Computed values

Crystal	Symmetry	System	Method	Result	measured
ScCu2AlO4	P-3m1	keeping the ScCu2GaO4 lattice	GW (G₀W₀@PBE)	theoretical band gap 3.03 eV	-
TaNbN2	P-6	-3% uniaxial strain along [0001]	DFT (PBE)	a-axis length 5.268 Å; c-axis lattice parameter 5.663 Å; mass density 11.05 g cm⁻³; average nearest-neighbor distance 2.086 Å; minimum distance from Ta to its nearest neighbors 2.050 Å; longest center-to-vertex distance in the Ta coordination polyhedron 2.150 Å	-
cotunnite (PbCl2)	-	(001) biaxial strain, ε = +3%	DFT (PBEsol)	average volume per atom 26.4 A^3/atom	unstrained PbCl2 (Pnma): volume 25.91 Å³/atom (diffraction)
B5P3As2	R3m	+1.5% uniaxial strain along [0001]	AM05	theoretical band gap 0.93 eV	-
MnFePtNi	Pmmm	+0.8% uniaxial strain parallel to [100]	DFT (PBE)	a-axis length 3.688 Å; unit cell dimension b 3.760 Å; c-axis lattice parameter 3.782 Å; mass density 11.54 g cm⁻³; average nearest-neighbor distance 2.633 Å; minimum distance from Mn to its nearest neighbors 2.633 Å	-
Sn2FeNbO6	Pmm2	-0.8% uniaxial strain parallel to [010]	rev-vdW-DF2	longest center-to-vertex distance in the Sn coordination polyhedron 2.665 Å; strain averaged over the two transverse directions 0.375 %	-
MnRu3	Pmmm	-	WC	total magnetic moment per atom 0.43 μB per atom	-
In3N2P	P3m1	-	DFT (PBEsol)	average volume per atom 18.4 A^3/atom	-